First-principles data

ordered In0.5Ga0.5N in No. 156, Zn-on-Ga substitution, on 1 of 9 sublattice sites by AM05 -> calculated maximum bandgap in the neighbourhood of the Fermi energy 0.339 eV, calculated E_gap (HOMO-LUMO) 0.000 eV [measured: In0.5Ga0.5N (alloy, wurtzite, P63mc): band gap 1.75 eV (film, 295 K, optical absorption)]
InGaMgO4 in R3m by HSE06@PBE -> calculated maximum bandgap in the neighbourhood of the Fermi energy 3.666 eV, calculated E_gap (HOMO-LUMO) 3.666 eV
Mg2Ga3AlO8 in Imm2, Si substituting for Ga (6-fold site), 1 in 6 by TPSS -> calculated maximum bandgap in the neighbourhood of the Fermi energy 3.236 eV, calculated E_gap (HOMO-LUMO) 0.000 eV
Li2TaNbO6 in No. 146 by LDA -> calculated maximum bandgap in the neighbourhood of the Fermi energy 3.448 eV, calculated E_gap (HOMO-LUMO) 3.448 eV
GaAlO3 in No. 4, N-on-O substitution (next to 1 Al and 2 Ga), 16.7% N-doped by GGA-PBE -> calculated maximum bandgap in the neighbourhood of the Fermi energy 2.540 eV, calculated E_gap (HOMO-LUMO) 0.732 eV [measured: GaAlO3 (alloy, R-3c): band gap 6.45 eV (film, XPS energy-loss onset)]
GaAlAsSb in No. 160 by PBEsol+D3(BJ) -> calculated maximum bandgap in the neighbourhood of the Fermi energy 0.372 eV, calculated E_gap (HOMO-LUMO) 0.372 eV
cubic cobaltosic oxide, neutral Co vacancy (6-fold site), periodic cell with 28 atoms by MS2 -> calculated maximum bandgap in the neighbourhood of the Fermi energy 0.488 eV, calculated E_gap (HOMO-LUMO) 0.000 eV
GeSi7 in P-43m, Al substituting for Ge, 1 in 8 by GGA-PBE -> calculated maximum bandgap in the neighbourhood of the Fermi energy 0.405 eV, calculated E_gap (HOMO-LUMO) 0.000 eV